Computed values

Q: What does DFT (LDA) give for GaIr$_{4}$Zr (space group F-43m)?
A: The energy of formation is -0.26 eV per atom.

Task: estimate the DFT-PBE result for Mn$_{2}$TiB$_{6}$ (space group R-3m).
Answer: volume 8.0 Å³ per atom

Task: estimate the PBEsol+SOC result for an isolated sheet of AgBr.
Answer: electron affinity 4.57 eV

Q: What does DFT-PBE give for ReMoS$_{2}$Te$_{2}$ (space group Imm2) (+3% biaxial (001) strain at constant perpendicular cell length) (remark: doubtful)?
A: The density of states within about 0.4 eV of the Fermi level is 0.435 states/eV per atom.

Task: estimate the rev-vdW-DF2 result for Bi$_{2}$Cd$_{2}$Se$_{5}$ (space group P-3m1) (remark: doubtful: the gap is so narrow that the bands may be inverted).
Answer: hole mass (harmonic mean over directions) 0.268 m_e

Task: estimate the DFT (LDA) result for Th (space group Fm-3m) (initial structure: fcc).
Answer: volume 29.9 Å³ per atom
In the lab, it shows a volume of 32.86 Å³/atom (diffraction).

Task: estimate the DFT-PBE result for SnHf$_{2}$Sr$_{3}$O$_{9}$ (space group P4/mmm) (external pressure of 5 GPa).
Answer: mean electron mass 0.43 electron masses

Task: estimate the DFT-PBEsol result for KLiTa2O6 (space group R32).
Answer: mean electron mass 0.48 electron masses

Task: estimate the DFT-PBE result for L10 AuCu (space group P4/mmm).
Answer: resistivity times mean free path, ρλ (along c) 9.141 10⁻¹⁶ Ω m²

Q: What does PBE+rVV10L give for Pt$_{2}$ZnCdF$_{12}$ (space group P-1) (under biaxial strain of -4.5% in the (001) plane)?
A: The calculated smallest direct gap is 1.998 eV.

Q: What does DFT-PBE give for ordered In$_{0.5}$Ga$_{0.25}$Al$_{0.25}$As (space group Pm) ((100)-plane biaxial strain: +3%)?
A: The energy relative to the unstrained cell is 16.67 meV/atom and the mean in-plane stress, positive in tension is 3.292 GPa.

Q: What does PET-OMAD-S (machine-learned potential) give for SnSiC2 (space group P3m1)?
A: The shear modulus (Hill average) is 108.3 GPa, the Young's modulus (Hill average) is 266.1 GPa, the elastic constant C11 is 314.8 GPa, the elastic constant C12 is 93.62 GPa, the elastic constant C13 is 65.66 GPa and the elastic constant C33 is 390.5 GPa.

Q: What does DFT-PBE give for cinnabar-type HgTe?
A: The volume is 33.7 Å³ per atom.
When HgTe (F-43m) is measured, the volume is 33.70 Å³/atom (diffraction).

Q: What does DFT-r2SCAN give for TaZrCN (space group P4/mmm) (+1.6% axial strain in the [001] direction)?
A: The mean transverse strain is -0.222 %.

Task: estimate the DFT (LDA) result for Ga$_{3}$Os (space group P4$_{2}$/mnm).
Answer: hole mass (harmonic mean over directions) 0.337 m_e

Task: estimate the DFT-PBEsol result for SnGeSeTe (space group Pmm2).
Answer: longest distance from Te to its first shell of neighbours 3.104 Å

Q: What does PBE+D3(BJ) give for MoW$_{3}$S$_{8}$ (space group P-6m2) (under biaxial strain of -1.2% in the (0001) plane)?
A: The calculated smallest direct gap is 1.641 eV.
In the lab, Mo0.25W0.75S2 (alloy, P63/mmc) shows an optical gap of 1.9 eV (1 layer, reflectance contrast at room temperature).

Q: What does MACE-MPA-0 (machine-learned potential) give for Ca2TeSe (space group P4/mmm)?
A: The volume is 29.8 Å³ per atom.

Q: What does DFT-PBEsol give for WB$_{4}$ (space group Immm) (under biaxial strain of -0.75% in the (001) plane)?
A: The lattice constant a is 2.935 Å, the lattice constant b is 4.915 Å, the lattice constant c is 5.782 Å, the density is 9.041 g/cm³, the mean distance to the nearest neighbour is 1.872 Å and the shortest distance from B to its first shell of neighbours is 1.790 Å.
When unstrained WB4 (P63/mmc) is measured, the density is 10.158 g/cm³.

Q: What does HSE06@PBE give for an isolated sheet of InSbTe$_{3}$?
A: The calculated band gap is 0.80 eV.

Task: estimate the PET-OMat-S (machine-learned potential) result for Ga$_{2}$RuLi (space group Fm-3m).
Answer: bulk modulus 110 GPa

Q: What does PET-OMat-S+D3(BJ) (machine-learned potential) give for VTa$_{3}$O$_{10}$ (space group Pm) (under biaxial strain of +0.8% in the (001) plane)?
A: The energy relative to the unstrained cell is 1.486 meV/atom and the mean in-plane stress, positive in tension is 1.981 GPa.

Task: estimate the PET-OMat-S (machine-learned potential) result for GeSnC (space group P3m1).
Answer: volume 19.1 Å³ per atom

Q: What does DFT (LDA) give for AlAgLa$_{2}$ (space group P4/mmm) (external pressure of 6 GPa) (remark: doubtful: the average over energy may be far from the value at the Fermi level itself, and can even change the other way)?
A: The density of states within about 0.2 eV of the Fermi level is 0.857 states/eV per atom.